We ran DFT (r2SCAN) on CoNi$_{3}$Si$_{10}$Ti [R3m, no. 160] (remark: doubtful: it includes the strain energy of another functional's geometry) and found that its ΔE$_{f}$ is -0.35 eV per atom.
When Al$_{4}$As$_{5}$Ga [Cm, no. 8] (-2% uniaxial strain along [001]) is calculated with vdW-DF-cx, the calculated band gap is 1.23 eV.
We ran revPBE+D3(BJ) on ClLi$_{4}$P [R$\bar{3}$m, no. 166] (+2% biaxial strain in the (0001) plane, other dimensions held) (remark: doubtful) and found that its direction-averaged hole mass m$_{h}$ (harmonic mean) is 0.537 m_e.
When CoPtCu2 [Pmmm] is calculated with EAM (force field), the frequency of the lowest Γ-point optical mode (negative values denote imaginary frequencies) is 81.02 cm⁻¹.
When HfO$_{6}$Pb$_{2}$Zr [P4/mmm, no. 123] is calculated with DFT-LDA (remark: doubtful), the effective mass of electrons is 0.27 m_e.
We ran DFT (PBE) on Al$_{2}$Ga$_{2}$NP$_{3}$ [Fmm2, no. 42] and found that its crystallographic density D$_{x}$ is 3.478 g cm⁻³ and its average nearest-neighbor distance ⟨d$_{NN}$⟩ is 2.128 Å.
We ran DFT (PBE) on AgAu$_{4}$Pd [P$\bar{6}$m2, no. 187] (at 12 GPa) and found that its cell volume per atom is 16.5 Å3/atom.
We ran optB86b-vdW on silicon dicarbide [P$\bar{3}$m1, no. 164] (+0.5% biaxial strain in the (0001) plane) and found that its cell volume per atom is 9.3 Å3/atom.
When a nanosheet of Hf$_{2}$S$_{2}$SeTe (+1.2% biaxial strain in its plane) is calculated with DFT (PBE), the E$_{strained}$ − E$_{unstrained}$ is 2.694 meV atom⁻¹ and the mean in-plane 2D stress (positive = tensile) is 0.948 N/m.
When Nb$_{3}$Sn$_{2}$V$_{3}$ [R32, no. 155] (+1.6% biaxial strain in the (0001) plane) is calculated with DFT-LDA, the density of states N(E) averaged over approximately E$_{F}$ ± 0.2 eV is 1.273 states/eV per atom, the E$_{strained}$ − E$_{unstrained}$ is 4.362 meV atom⁻¹ and the average in-plane stress (tensile positive) is 3.197 GPa.
When CNbPbSn [P3m1, no. 156] (at 3 GPa) is calculated with DFT (PBE), the density of states N(E) averaged over approximately E$_{F}$ ± 0.2 eV is 0.664 states/eV per atom and the average Fermi velocity is 3.765 10⁵ m/s.
We ran DFT (PBEsol) on Cu2HfVO4 [P4/mmm] (at 4 GPa) and found that its net magnetization is 0.28 μB per atom.
When W2GeSi3 [I41md] is calculated with DFT (PBEsol) (remark: doubtful), the density of states N(E) averaged over approximately E$_{F}$ ± 0.4 eV is 0.153 states/eV per atom.
We ran DFT (PBE) on Ga$_{2}$PSb [R3m, no. 160] and found that its density of states at the Fermi level is 0.021 states/eV per atom.
When tetratantalum hafnium pentacarbide [C2/m, no. 12] is calculated with DFT (PBE) (remark: doubtful: it includes the strain energy of another functional's geometry), the ΔE$_{f}$ is -0.73 eV per atom.
When Bi$_{2}$O$_{6}$PbRu [R32, no. 155] (at 6 GPa) is calculated with hybrid DFT (HSE06), the calculated band gap is 1.50 eV.
When IrOsS$_{4}$ [P2/m, no. 10] (at 0.5 GPa) is calculated with rVV10, the cell volume per atom is 18.2 Å3/atom.
When SnHgSeTe [Pmm2] (-3% uniaxial strain along [001], other dimensions held) is calculated with WC, the density of states N(E) averaged over approximately E$_{F}$ ± 0.2 eV is 0.217 states/eV per atom and the average Fermi velocity is 6.771 10⁵ m/s.
When GdCo9Cd2 [R-3m] is calculated with PBE+U, the ΔE$_{f}$ is 0.04 eV per atom.
When Al$_{3}$As$_{3}$Ga$_{2}$P$_{2}$ [Imm2, no. 44] is calculated with revPBE+D3(BJ), the calculated band gap is 1.47 eV.
We ran HSE06@PBE on Cd$_{2}$SSe [P3m1, no. 156] and found that its calculated E$_{g}$^dir is 1.441 eV.
We ran B3LYP on Ge$_{5}$Si$_{3}$Sn$_{2}$ [I$\bar{4}$m2, no. 119] (-1.6% uniaxial strain along [110]) and found that its calculated band gap is 1.09 eV.
When KNaWCl6 [F-43m] is calculated with SevenNet-0 (machine-learned potential), the frequency of the lowest Γ-point optical mode (negative values denote imaginary frequencies) is -70.03 cm⁻¹.
When a nanosheet of NbS$_{4}$Sn (+1.5% uniaxial strain in its plane, at right angles to a shortest lattice vector) is calculated with DFT (PBEsol), the in-plane strain perpendicular to the loading direction is -0.314 %.
Measurements on Bi2O3 (monoclinic alpha, P21/c) find a = 5.849, b = 8.166, c = 7.51 Å (P21/c setting, on the paper's own axes). Measurements on unstrained Bi2O3 (bismite, P21/c) find a density of 9.37 g/cm³. When α-Bi2O3 [P21/c] (-1.5% biaxial strain in the (010) plane) is calculated with DFT (r2SCAN), the unit-cell parameter a is 5.792 Å, the unit-cell edge length b is 8.321 Å, the unit cell dimension c is 7.385 Å, the crystallographic density D$_{x}$ is 9.430 g cm⁻³, the average nearest-neighbor distance ⟨d$_{NN}$⟩ is 2.162 Å and the minimum first-shell coordination distance d$_{min}$ of O is 2.132 Å.
We ran DFT (r2SCAN) on Al$_{5}$Mo$_{3}$ [P4/mmm, no. 123] (+1.5% shear strain between [110] and [001]) and found that its density of states N(E) averaged over approximately E$_{F}$ ± 0.2 eV is 0.609 states/eV per atom, its E$_{strained}$ − E$_{unstrained}$ is 0.969 meV atom⁻¹ and its shearing stress (τ) is 1.362 GPa.
When RuNi3CuAl5 [P4mm] is calculated with rev-vdW-DF2, the calculated band gap is 0.00 eV.
When CdSb$_{2}$Si [P4/mmm, no. 123] is calculated with DFT (PBE) (remark: doubtful: it includes the strain energy of another functional's geometry), the ΔE$_{f}$ is 0.41 eV per atom.
When FeMnO$_{6}$Sb$_{2}$ [R3, no. 146] is calculated with SCAN (remark: not the ground state; doubtful: it includes the strain energy of another functional's geometry), the ΔE$_{f}$ is -1.54 eV per atom.
When Al$_{2}$N$_{3}$Y [Cm, no. 8] is calculated with DFT (PBE), the effective mass of electrons is 0.27 m_e.
We ran PW91 on Li2NiZrO4 [C2/m] (-1.6% uniaxial strain along [010]) and found that its cell volume per atom is 10.0 Å3/atom.
We ran GFN1-xTB (tight binding) on IrNi3Si4 [Pm] (remark: doubtful: it relaxed to a cell whose proportions differ from the given one's by over 8%) and found that its B$_{0}$ is 111 GPa.